DFT results

When SnS2 (P-3m1) is measured, the electron affinity is 4.16 eV (single crystal, 300 K, slight surface contamination, possible band bending, XPS and IPES).
Q: What does HSE06@PBE give for a 2D slab of 4H-SnS2 (2-layer stack)?
A: The CBM depth below vacuum is 5.05 eV.

Q: What does PBEsol give for the (110) surface of WSnTe4 (Imma) (5.6 Å film)?
A: The near-Fermi-level density of states (DOS, window half-width ≈ 0.2 eV) is 0.479 states/eV per atom.

Q: What does PET-MAD-S 1.6 (machine-learned potential) give for Cl3 F1 H2 In2 (Fmmm)?
A: The K0 is 53 GPa.

Q: What does r²SCAN give for a substitutional Cs impurity at the Rb site in H2 Na1 O2 Rb1 (Pm) (sublattice concentration 1/6) (remark: doubtful: it includes the strain energy of another functional's geometry)?
A: The substitution energy E_sub is 0.12 eV.

Q: What does PET-OMAD-S (machine-learned potential) give for a neutral interstitial N atom in Cu1 Pt7 (Fm-3m) (platinum-rich, 32 atoms/cell)?
A: The ΔEf is 2.26 eV.

Q: What does GW (G0W0@PBE) give for In1 N2 Sc1 (Pmm2)?
A: The theoretical bandgap energy is 2.25 eV.

Q: What does LDA give for Cd1 O6 Zn5 (P3m1)?
A: The K0 is 150 GPa.

Q: What does PBE give for Co substituting for Pt in FePtPdNi (Pmmm) (25% Co)?
A: The near-Fermi-level density of states (DOS, window half-width ≈ 0.4 eV) is 0.823 states/eV per atom, the spin polarization P close to the Fermi level is -50.58 %, the net spin magnetisation per cell is 19.47 μ_B and the largest local spin magnetic moment μ_spin is 3.025 μ_B.

Task: estimate the PBEsol result for a neutral Li interstitial in Ti3AlN4 (P3m1) (32-atom cell).
Answer: largest atomic shift in the host crystal 0.177 Å

Q: What does LDA give for a (11-20) slab of C3 N1 Zr4 (R-3m) (8.3 Å thick layer)?
A: The near-Fermi-level density of states (DOS, window half-width ≈ 0.2 eV) is 0.303 states/eV per atom.

Task: estimate the PBE0@PBE result for a (110) slab of vacancy-ordered double perovskite Cs2PtBr6 (Fm-3m) (7.5 Å thick layer).
Answer: CBM depth below vacuum 4.18 eV

In experiments on AlN (wurtzite, P63mc), the electron affinity is 1.9 eV (298 K).
Q: What does MS2 give for a (110) slab of zinc-blende AlN (9.3 Å thick layer)?
A: The CBM depth below vacuum is 2.80 eV.

Q: What does PBEsol give for a neutral interstitial Li atom in zinc-blende InP (F-43m) (phosphorus-rich, 32 atoms/cell)?
A: The ΔEf is 0.11 eV.

Q: What does r²SCAN give for a neutral native B interstitial in Al1 B1 P2 (P-4m2) (calculated in a cell of 32 atoms)?
A: The net spin magnetisation per cell is 1 μ_B and the largest local spin magnetic moment μ_spin is 0.055 μ_B.

Q: What does PBEsol give for the (101) surface of BaMn2Sb2 (I4/mmm) (4.2 Å film) (remark: not the ground state)?
A: The average nearest-neighbor distance is 2.747 Å, the slab thickness between the outermost nuclei is 3.153 Å and the shortest interatomic contact is 2.578 Å.

Q: What does PBE give for a (11-20) slab of Al2 Cd1 Hf1 O6 (P-3m1) (3.4 Å thick layer)?
A: The average nearest-neighbor distance is 1.872 Å, the slab thickness between the outermost nuclei is 2.399 Å and the shortest interatomic contact is 1.737 Å.

Task: estimate the MS2 result for a (100) slab of Hf1 O4 Sn1 (Cmmm) (6.8 Å thick layer) (remark: doubtful: it includes the strain energy of another functional's geometry).
Answer: surface energy per unit area 0.98 J/m2

Task: estimate the PET-OMat-S (machine-learned potential) result for C1 N2 Nb6 (P-31m).
Answer: volume per atom 14.0 Å^3/atom

Task: estimate the PBEsol result for a (111) slab of L12 PtNi3 (4.2 Å thick layer).
Answer: surface energy per unit area 2.10 J/m2

Task: estimate the LDA result for a (11-20) slab of C1 Ti1 W1 (P3m1) (7.5 Å thick layer).
Answer: workfunction 3.95 eV

Q: What does r²SCAN give for B2 Nb1 Ti1 (Amm2)?
A: The near-Fermi-level density of states (DOS, window half-width ≈ 0.2 eV) is 0.381 states/eV per atom and the average electron speed at the Fermi level is 4.666 10⁵ m/s.

Task: estimate the MACE-MPA-0 (machine-learned potential) result for a 2D slab of Br1 Cl2 Fe2 I5 Mg2.
Answer: ΔHf -0.93 eV per atom

Q: What does PBE0@PBE give for the (110) surface of Zn3SO2 (Cmc21) (15.5 Å film)?
A: The theoretical bandgap energy is 3.67 eV.

Experimentally, S2 W1 (2H, P63/mmc) has an optical gap of 1.99 eV (monolayer, film, photoluminescence).
Task: estimate the PBE result for a 2D slab of S2 W1 (P63/mmc) (2-layer stack).
Answer: theoretical bandgap energy 1.39 eV